First-principles data

bismuth oxysulphide (Pnnm, no. 58)
functional: r2SCAN+D4
density ρ: 9.03 g/cm^3
energy relative to competing phases: -38 meV/atom

CaSnO3 (R-3)
functional: HSE06
calculated band gap E$_g$: 4.79 eV
measured: band gap = 4.4 eV (powder, optical absorption)

Ti$_2$Si$_2$SbTe (P4mm, no. 99)
functional: r2SCAN
atomic volume: 18.1 Å³/atom

AlHf$_3$N (Cmcm, no. 63)
functional: PET-OMAD
isochoric thermal pressure coefficient γ$_V$ (ML potential, 300 K): 3.06 MPa/K

damiaoite (In$_2$Pt)
functional: r2SCAN, from the optical spectrum
ħω_p (Drude): 7.96 eV

CsRbPtP2 (Cmcm)
functional: r2SCAN+rVV10
E$_f$: -0.67 eV per atom

MoAsTeSe (P-3m1)
functional: HSE06
calculated band gap E$_g$: 0.69 eV

SbPO4 (P21/m)
functional: HSE06
clamped-ion dielectric permittivity ε(∞): 3.13
lowest optical phonon frequency at Γ: 59 cm^-1
ω$_{max}$(Γ) with LO–TO splitting: 1209 cm^-1

Cs2AgGeBr4Cl2 (I4/mmm)
functional: isotropic Eliashberg theory in PBEsol
superconducting T$_c$ within the isotropic approximation to Eliashberg theory: 2.3 K

CaMg2GaN3 (Imm2)
functional: r2SCAN
clamped-ion dielectric permittivity ε(∞): 5.17
lowest optical phonon frequency at Γ: 159 cm^-1
ω$_{max}$(Γ) with LO–TO splitting: 734 cm^-1
mean wavenumber of the polar vibrational modes: 278 cm^-1

stannous chlorofluoride (P4/nmm, no. 129)
functional: PBEsol
net magnetic moment μ: 0.00 μ_B/atom

Zr$_2$CN (P4/mmm, no. 123)
functional: PBEsol
phonon-limited resistivity along the most conductive direction at 300 K: 11.80 μΩ·cm
resistivity anisotropy ρ$_{max}$/ρ$_{min}$: 1.18
phonon-limited electrical resistivity at 77 K from the Ziman formula: 0.87 μΩ·cm
relative temperature coefficient of the electron-phonon resistivity, d(ln ρ)/dT, at 300 K: 0.48 % per K
τ$_{Drude}$(300 K): 10.1 fs
unscreened plasma energy ħω_p calculated with the PBEsol functional: 6.09 eV

PdRb$_2$H$_3$ (Immm, no. 71)
functional: r2SCAN+rVV10
E$_f$: -0.27 eV per atom

ZrReRuAl (F-43m)
functional: r2SCAN+rVV10
remark: the magnetic order is undecided
net magnetic moment μ: 0.00 μ_B/atom

Sr$_4$ON$_2$ (C2/m, no. 12)
functional: r2SCAN+rVV10
calculated band gap E$_g$: 0.12 eV

In2TiS2 (P-3m1)
functional: r2SCAN+rVV10
total solar absorptance of a smooth, flat surface: 32 %
negative of the ratio of the real to the imaginary part of the permittivity at 633 nm: 0.66
spectral reflectance at 633 nm: 66 %

TlIn(BO3)2 (R-3)
functional: DD-r2SCANH with spin-orbit coupling
calculated band gap E$_g$: 4.32 eV

CaO (P63/mmc), temperature: 300, bands: hse06, carriers: holes, doping: 19
functional: derived from HSE06 and from r2SCAN's bands fitted to HSE06's (with spin-orbit coupling)
calculated SOC-corrected band gap: 5.17 eV
measured: CaO (Fm-3m): band gap = 6.9 eV (direct, from optical data)

SrCa3Zr4O12 (P42mc)
functional: PBEsol
density ρ: 4.86 g/cm^3

Zr$_2$ScO$_5$Br (P2$_1$/m, no. 11)
functional: r2SCAN+D4
remark: without LO-TO splitting
top zone-centre optical mode: 732 cm^-1

SiB$_3$N$_3$H$_4$ (Pmn2$_1$, no. 31)
functional: r2SCAN+rVV10
net magnetic moment μ: 0.00 μ_B/atom

Ru$_3$ZrC (Pm$\bar{3}$m, no. 221)
functional: r2SCAN
total solar absorptance of a smooth, flat surface: 49 %
negative of the ratio of the real to the imaginary part of the permittivity at 450 nm: 0.00
spectral reflectance at 450 nm: 56 %
reflectance difference between polarizations at 450 nm: 0 points

Rh$_6$PaAs$_4$ (P$\bar{6}$m2, no. 187)
functional: PBE
E$_f$: -0.60 eV per atom

AgBa$_2$S$_2$I$_2$ (I4/mmm, no. 139)
functional: r2SCAN+rVV10
net magnetic moment μ: 0.00 μ_B/atom

Nb$_6$Pb$_3$Si$_4$O$_{26}$ (P31m, no. 157)
functional: r2SCAN
net magnetic moment μ: 0.00 μ_B/atom

LiAs (P212121)
functional: HSE06
calculated band gap E$_g$: 1.35 eV

CsBi3S5 (Pnma)
functional: HSE06
calculated band gap E$_g$: 1.99 eV

Na$_2$Sr$_2$Ti$_4$VSi$_2$O$_{20}$P (Pc, no. 7)
functional: r2SCAN
static dielectric constant κ: 16.8

CdCs$_4$P$_2$ (R$\bar{3}$m, no. 166), temperature: 300
functional: Boltzmann equation in PET-MAD (on a structure that the potential relaxed and DFT didn't)
isotropic average of the lattice thermal conductivity κ$_l$ at 300 K from MLP-based BTE calculations: 0.50 W/m-K
lattice thermal conductivity (LTC) along the highest-LTC direction, MLFF-based BTE, 300 K: 0.50 W/m-K
smallest eigenvalue of κ$_{lat}$ (ML potential, phonon BTE, T = 300 K): 0.40 W/m-K
κ$_{ph}$ anisotropy ratio (max/min, 300 K, MLFF + BTE): 1.41
isotopically pure mean κ$_L$ at 300 K (MLIP, BTE): 0.50 W/m-K
MLIP-BTE average phonon linewidth normalized by frequency at 300 K: 6.9 %

KN3 (P4/mmm)
functional: r2SCAN
remark: without LO-TO splitting
top zone-centre optical mode: 2155 cm^-1
measured: KN3 (I4/mcm): highest zone-centre phonon = 2030 cm⁻¹ (powder, IR spectroscopy)

Sn(NH3)2Br2 (C2)
functional: r2SCAN
atomic volume: 15.8 Å³/atom

BeY$_2$LuB$_5$ (Amm2, no. 38)
functional: r2SCAN
density ρ: 6.15 g/cm^3
energy relative to competing phases: 65 meV/atom
atomisation energy per atom: 5.79 eV per atom
DOS at the Fermi level: 0.37 per eV per atom